Computed values

formula & symmetry & method & atomic volume [Å³ per atom] & observed \\
\hline
Hg₃Te₂I₂ & I2₁3, no. 199 & r²SCAN+rVV10 & 36 & Hg3Te2I2 (C2/c): volume 34.77 Å³/atom (diffraction) \\
calcium subnitride & P6₃/mmc, no. 194 & r²SCAN+rVV10 & 24 & Ca2N (R-3m): volume 24.02 Å³/atom (298 K, diffraction) \\
Ba2Pt3 & Cmce & r²SCAN+rVV10 & 25 & - \\
MgNiZn₂ & Fm3̄m, no. 225 & DFT (PBEsol) & 13 & - \\